DFT results

Q: What does RPA, on RPBE's structures give for the (100) surface plane of bismuth nickel selenide (BiNiSe) (No. 198) (sites: 1)?
A: The sulfur adsorption energy in the random phase approximation is -0.01 eV.

Q: What does r²SCAN give for the (010) surface plane of Mg₁₆InGa₇P₈N₃₂ (No. 8)?
A: The surface energy σ is 1.96 J m⁻².

Q: What does r²SCAN give for the (103) surface plane of strontium copper arsenide (SrCu₂As₂) (No. 139)?
A: The electron work function is 3.76 eV.

Q: What does r2SCAN+rVV10 give for Ag₄Cu₈Sb₄SiTe₁₆ (No. 1) (spin-paired calculation)?
A: The atomic volume is 27.5 A^3/atom.

Task: estimate the the study of adsorption in HSE06+D4 (starting from r2SCAN's structures) result for the (101̄4) surface plane of titanium vanadium carbide (TiVC₂) (No. 166).
Answer: adsorption energy of hydrogen from HSE06 with the D4 dispersion correction -0.27 eV, adsorption energy of nitrogen from HSE06 with the D4 dispersion correction 0.16 eV and difference in adsorption energies ΔE_ads(H) − ΔE_ads(N) from D4-corrected HSE06 -0.43 eV

Q: What does r²SCAN give for Ni₄Ge₃Si (No. 11)?
A: The density is 7.71 g/cm3, the energy relative to competing phases is 21 meV per atom, the cohesive energy (E_coh) is 4.67 eV atom⁻¹ and the DOS at E_F is 0.27 per eV per atom.

Task: estimate the a Pourbaix diagram (r2SCAN, with tabulated energies of ions and oxides) result for Y2Mo4O15 (P21/c) (pH: 7).
Answer: Pourbaix decomposition energy at pH 7 and 1.23 V 0.03 eV atom⁻¹, fraction of non-O, non-H atoms dissolved or released as gas at pH 7 and 1.23 V 100 % and volume of O-bearing solid corrosion products normalized to the volume of material consumed (pH 7, 1.23 V) 0.0

Task: estimate the r²SCAN result for Cu2HfGe (P63/mmc).
Answer: ΔE_f -0.28 eV atom⁻¹

Q: What does r²SCAN give for Sr2Au3Sb (Fmmm)?
A: The ΔE_f is -0.86 eV atom⁻¹.

Task: estimate the a hydrogen-like model (on r2SCAN's band mass) result for Hf at the Ga position in indium gallium nitride (InGaN₂) (No. 26) (remark: a hydrogen-like estimate).
Answer: donor level below the CBM (HSE06) 0.01 eV and ionisation energy of the defect's deepest level with respect to the nearer band edge (HSE06) 0.01 eV

Task: estimate the r2SCAN, against HSE06's band edges result for interstitial Ga in Cd2Si2As3P (C2).
Answer: donor CTL below the CB minimum 0.18 eV, defect acceptor level above the valence band edge 1.54 eV and deepest defect level measured from the nearest band edge 0.31 eV

Task: estimate the r²SCAN result for tantalum tungsten boride (TaW₁₅B₁₆) (No. 5).
Answer: ΔE_f -0.40 eV atom⁻¹

Task: estimate the r2SCAN+rVV10 result for Li₂RhCu intermetallic (No. 47).
Answer: density 6.03 g/cm3, energy relative to competing phases 27 meV per atom, cohesive energy (E_coh) 3.36 eV atom⁻¹ and DOS at E_F 0.36 per eV per atom

Q: What does G₀W₀@r2SCAN give for holmium tungsten oxide (Ho₆WO₁₂) (No. 148) (remark: 4f levels left out)?
A: The quasi-particle gap from single-shot GW is 5.09 eV.

Q: What does r²SCAN give for the (101) surface plane of barium copper iridium oxide (Ba₂CuIrO₆) (No. 87)?
A: The surface energy σ is 0.74 J m⁻².

Task: estimate the r2SCAN+rVV10 result for the (110) surface plane of β-sodium metaaluminate.
Answer: surface energy σ 1.49 J m⁻²